Computed values

| Compound | Space group | Case | experiment | Theory | Remark | Computed VBM–CBM gap [eV] |
|---|---|---|---|---|---|---|
| YTeH | P-6m2 | under uniaxial strain of -2.4% in the [0001] direction | - | MS-PBEl | - | 1.56 |
| SnTeSe | Pmn21 | - | - | r2SCAN+SOC | - | 0.00 |
| Ti5In3 | Cmmm | - | - | HSE06 | - | 0.00 |
| MnCoPtNi | P-1 | - | - | WC | - | 0.00 |
| Ta5Pt | C2/m | biaxial ε_∥ = +1.5%, (100) plane | - | HSE06 | - | 0.00 |
| AcLaTl2Se2S2 | P2/m | - | - | HSE12 | - | 2.78 |
| GaN | P42/mnm | - | GaN (hexagonal, P63mc): band gap 3.5 eV (0 K) | revTPSS | - | 1.79 |
| 3R-copper aluminum oxide | - | - | - | HSE06 | - | 3.48 |
| W6PtAl | Pm-3 | - | - | AM05 | - | 0.00 |
| NiCuTe | F-43m | -3% biaxial strain in the (001) plane | - | LDA | - | 0.00 |
| ordered Pt4CoZn0.5Hg0.5 | I4/mmm | - | - | vdW-DF2 | - | 0.00 |
| ordered Ba0.5Sr1.5MgP2 | Cm | - | - | ωB97X | - | 6.37 |
| Ag2Sn | P-1 | - | - | HSE06 | - | 0.00 |
| MgZn4SeTe4 | R3m | - | - | PBEsol | - | 0.76 |
| Ta6CN5 | P-31m | - | - | LDA | - | 0.00 |
| Sc3ZrCu2 | P4/mmm | biaxial ε_∥ = -2.4%, (001) plane | - | HSE06 | - | 0.00 |
| ordered K0.5Li0.5BeP | P-3m1 | - | - | HSE06 | - | 2.13 |
| Hf2Pb | I4/mmm | - | - | PBEsol | - | 0.00 |
| Lu2Pt2Al | Immm | - | - | PBEsol | - | 0.00 |
| AsSeBr | R3m | - | - | rev-vdW-DF2 | - | 1.00 |
| NS2 | Im-3 | - | - | LDA | doubtful: the gap is so narrow that the bands may be crossed or inverted | 0.03 |
| BiTe2 | C2/m | - | - | r2SCAN | doubtful: the gap is so narrow that the bands may be crossed or inverted | 0.06 |
| chalcopyrite magnesium silicon arsenide | I-42d | (110) plane strained biaxially by -3%, remaining dimensions unchanged | unstrained MgSiAs2 (I-42d): band gap 1.83 eV | sX-LDA | - | 1.33 |
| Fr2CdTe2 | Ibam | same cell size and shape as Fr2ZnTe2 | - | DD-PBE0 | - | 2.91 |
| ordered Mg0.5Zn0.5SnAs2 | I-4 | biaxial ε_∥ = -1%, (100) plane | - | r2SCAN | - | 0.61 |
| Tl2PbI4 | C2/m | - | - | GW (G₀W₀@HSE06) | - | 3.16 |
| RePd2 | Cmcm | - | - | HISS | - | 0.00 |
| CsTaAs2 | I-42d | - | - | HSE06 | - | 0.34 |
| Na3Au2I | P4/mmm | - | - | HSE06 | - | 0.00 |
| ordered Hf0.5Zr1.5Ni | P4mm | - | - | r2SCAN+rVV10 | - | 0.00 |
| Nb3Au | Pm-3n | -1.5% biaxial strain in the (111) plane | unstrained Nb3Au (Pm-3n): band gap 0 eV (a metal, no gap) | HISS | - | 0.00 |
| ordered Sn0.2Ge0.4Si0.4 | Imm2 | - | - | PBEsol | - | 0.00 |